Calculated properties

Sn2HgZn2Te5 in R3m | MACE-MPA-0 (machine-learned potential) | volume: 36.9 Å³/atom
SnTaTi₂ in P4₂/mmc, no. 131 | SevenNet-l3i5 (machine-learned potential) | volume: 18.4 Å³/atom
LuMn₂Sn₂ in I4/mmm, no. 139 | r2SCAN (remark: not the ground state; doubtful) | volume: 22.0 Å³/atom
TiInF6 in R-3 | SevenNet-l3i5 (machine-learned potential) (remark: doubtful: it relaxed to a cell whose proportions differ from the given one's by over 8%) | volume: 18.9 Å³/atom
ordered Cd₀.₂₅Hg₀.₇₅S in R3m, no. 160, +0.8% uniaxial strain parallel to [11̄00] | PET-OMAD-S+D3(BJ) (machine-learned potential) | volume: 24.5 Å³/atom
MgMoN2 in R-3m | PBEsol | volume: 9.7 Å³/atom [expt.: MgMoN2 (P63/mmc): volume 9.68 Å³/atom (298 K, diffraction)]
FMg₆NSiSn in F4̄3m, no. 216, -2.4% uniaxial strain parallel to [111] | PBEsol | volume: 16.2 Å³/atom
F₆HgKLiRb in P4/nmm, no. 129 | r2SCAN | volume: 14.8 Å³/atom
C₁₀H₈N₆ in P2₁, no. 4 | HSE06+D3 | volume: 10.5 Å³/atom [expt.: volume 9.85 Å³/atom (296 K, diffraction)]
ordered LiIn₀.₅Ga₀.₅S₂ in I4̄2m, no. 121 | r2SCAN | volume: 21.1 Å³/atom
Pt₂ScZn in Fm3̄m, no. 225 | r2SCAN | volume: 16.0 Å³/atom
TiSe in Pnma | LDA | volume: 16.4 Å³/atom [expt.: volume 17.56 Å³/atom (diffraction)]
Bi₂La₂NiPd in P6̄m2, no. 187 | PBEsol | volume: 24.9 Å³/atom
Al₁₀Co₃NiTi₂ in Amm2, no. 38, -0.8% uniaxial strain parallel to [010] | HSE06 | volume: 13.4 Å³/atom
Mn₂MoN in R3m, no. 160, +1% isotropic strain within the (112̄0) plane | CHGNet 0.3.0 (machine-learned potential) | volume: 11.2 Å³/atom
Ca₂O₃Zn in Immm, no. 71 | LDA | volume: 11.9 Å³/atom